Calculated properties

hybrid DFT (HSE06) predicts that Zr5Sn13O36 in P-1, no. 2 has a theoretical band gap of 4.23 eV.

hybrid DFT (HSE06) predicts that cubic Sc2O3 in Ia-3, no. 206 has a theoretical band gap of 5.69 eV. When it is measured, the band gap is 6.0 eV (cubic).

hybrid DFT (HSE06) gives LiBiTeO6 in P312, no. 149 a theoretical band gap of 2.89 eV.

hybrid DFT (HSE06) predicts that ZnSb2O4 in P42/mbc, no. 135 has a theoretical band gap of 3.65 eV.

hybrid DFT (HSE06) predicts that GaAlO3 in Pna21, no. 33 has a theoretical band gap of 5.46 eV. Experiment gives GaAlO3 (alloy, R-3c) a band gap of 6.45 eV (film, XPS energy-loss onset).

hybrid DFT (HSE06) gives ordered Sn0.5Ge0.5S in Pmc21, no. 26 a theoretical band gap of 1.35 eV.

r2SCAN+rVV10 predicts that sapphire (Al2O3) has a theoretical band gap of 7.19 eV. In experiments on it, the band gap is 8.7 eV (hR10, ceramic, >99% purity).

hybrid DFT (HSE06) gives CsZnInF6 in Imma, no. 74 a theoretical band gap of 5.43 eV.

hybrid DFT (HSE06) gives K2PtCl4 in P4/mmm, no. 123 a theoretical band gap of 3.29 eV.

hybrid DFT (HSE06) predicts that RbPb2F5 in I4/mcm has a theoretical band gap of 5.24 eV.

hybrid DFT (HSE06) predicts that CuAlSiSe4 in I-4, no. 82 has a theoretical band gap of 3.10 eV.

hybrid DFT (HSE06) predicts that RaBeSe2 in P21/c has a theoretical band gap of 3.28 eV.

hybrid DFT (HSE06) predicts that ZrSnS4 in P-3m1 has a theoretical band gap of 1.76 eV.

TASK gives Cs3ZnCl5 in I4/mcm, no. 140 a theoretical band gap of 6.84 eV.

hybrid DFT (HSE06) predicts that UWO6 in R-3, no. 148 has a theoretical band gap of 3.08 eV.

DFT (r2SCAN) gives AcCuSe2 in P21/c, no. 14 a theoretical band gap of 1.20 eV.

hybrid DFT (HSE06) gives Ca3Be4Zn2As6 in P-3m1, no. 164 a theoretical band gap of 1.12 eV.

hybrid DFT (HSE06) predicts that ScAlCO in P63mc, no. 186 has a theoretical band gap of 2.17 eV.

r2SCAN+rVV10 gives InOI in Pmmn a theoretical band gap of 1.51 eV.

DFT (r2SCAN) gives full-Heusler YPd2Bi a theoretical band gap of 0.00 eV.

hybrid DFT (HSE06) predicts that Na3AuPo2 in R-3c, no. 167 has a theoretical band gap of 1.85 eV.

DFT (r2SCAN) gives TmPdGe in Imm2, no. 44 (remark: 4f levels left out) a theoretical band gap of 0.00 eV.

HSE06+D3 predicts that defect chalcopyrite MgGa2Se4 has a theoretical band gap of 3.06 eV. Experiment gives it a band gap of 2.96 eV (defect chalcopyrite-like, tetragonal, powder, 300 K, UV-Vis-NIR diffuse reflectance).

hybrid DFT (HSE06) predicts that BaPS4 in P-1, no. 2 has a theoretical band gap of 3.20 eV.